Compound, Symmetry, System, Theory, Remark, top zone-centre optical mode [cm-1], experimental value
Mg2Zn2S3Se, P3m1, -, PBEsol, without LO-TO splitting, 388, -
ZrCo3B2, "P6/mmm, #191", -, PBE, without LO-TO splitting, 661, -
CoNiAl2, "Cmmm, #65", -, PET-OMat-S (machine-learned potential), without LO-TO splitting, 371, -
rutile (titanium(IV) oxide), -, -, GFN1-xTB (tight binding), without LO-TO splitting, 668, "highest zone-centre phonon 826 cm⁻¹ (rutile, Raman-active B2g mode)"
CuAu-I ordered InGaAs2, "P-4m2, #115", -, vdW-DF2, without LO-TO splitting, 205, -
In3Ga2AlSb6, "Cm, #8", -, MACE-MPA-0 (machine-learned potential), without LO-TO splitting, 283, -
SrZrN2, "R-3m, #166", "(0001) biaxial strain, ε = -0.8%", BLYP, without LO-TO splitting, 577, -
TiSiC2, P3m1, +2% biaxial strain in the (0001) plane, LDA, without LO-TO splitting, 821, -
ZrN (zirconium(III) nitride), "Fm-3m, #225", in the NbN lattice, SevenNet-l3i5 (machine-learned potential), without LO-TO splitting, 590, -
WMoN2, "P-3m1, #164", -, PET-OMat-S (machine-learned potential), without LO-TO splitting, 568, -
Li5ZrP3, "C2/c, #15", -, PET-OMat-S (machine-learned potential), without LO-TO splitting, 443, -
GaAl3Sb2As2, "Pm, #6", under uniaxial strain of +1% in the [010] direction, PET-OMat-S (machine-learned potential), without LO-TO splitting, 338, -
Sn3GeSi2, "P3m1, #156", -, SevenNet-l3i5 (machine-learned potential), without LO-TO splitting, 335, -
Cs2RbF3, "I4/mmm, #139", "(110) biaxial strain, ε = +1.2%", PBE, without LO-TO splitting, 180, -
HgZnSeTe, "R3m, #160", under uniaxial strain of +2% in the [11-20] direction, PET-OMAD-S+D3(BJ) (machine-learned potential), without LO-TO splitting, 217, -
Ga2SeTe2, -, sheet, PBE, without LO-TO splitting, 219, -
Sr4GeBr4, "P-43m, #215", -, LDA, without LO-TO splitting, 164, -
TiFe3Ge8, C222, -, SevenNet-0 (machine-learned potential), without LO-TO splitting, 223, -
Zn5S3Te2, "R3m, #160", -, PET-OMat-S (machine-learned potential), without LO-TO splitting, 311, -
NaCdBO3, "C2/c, #15", -, SevenNet-l3i5+D3(BJ) (machine-learned potential), without LO-TO splitting, 1195, -
4H-metallic silver, -, -, rev-vdW-DF2, without LO-TO splitting, 171, -
HfTe2 (hafnium(IV) telluride), "P-3m1, #164", -, PBE+D3(BJ), without LO-TO splitting, 185, -
Mo3CrN4, "P2/m, #10", -, PET-OMat-S (machine-learned potential), without LO-TO splitting, 619, -
AgCoAl, "I4mm, #107", -, PBEsol, without LO-TO splitting, 313, -
hcp aluminium, "P63/mmc, #194", "(0001) biaxial strain, ε = +0.5%", EAM (force field), without LO-TO splitting, 297, -
SnSiO4, "F-43m, #216", -, SevenNet-l3i5 (machine-learned potential), without LO-TO splitting, 1042, -
zinc-blende tantalum(IV) carbide, -, "+4.5% shear, axes [001] and [110]", PBEsol, without LO-TO splitting, 640, -
ZB indium monoarsenide, -, "(001) biaxial strain, ε = -1.6%", PBEsol, without LO-TO splitting, 221, "unstrained InAs (zinc blende, F-43m): highest zone-centre phonon 217.3 cm⁻¹ (300 K, Raman)"
AuCu2Sn, "F-43m, #216", -, SevenNet-l3i5 (machine-learned potential), without LO-TO splitting, 125, -
Ga4AlBAs6, "Cm, #8", -, MACE-MPA-0 (machine-learned potential), without LO-TO splitting, 427, -
CdHg2SeTe2, "P3m1, #156", "+5.4% shear, axes [1-100] and [11-20]", PET-OMAD-S+D3(BJ) (machine-learned potential), without LO-TO splitting, 168, -
ScGaAl2N4, "Pm, #6", "+4.5% (010) biaxial strain, out-of-plane dimension fixed", PBEsol, without LO-TO splitting, 651, -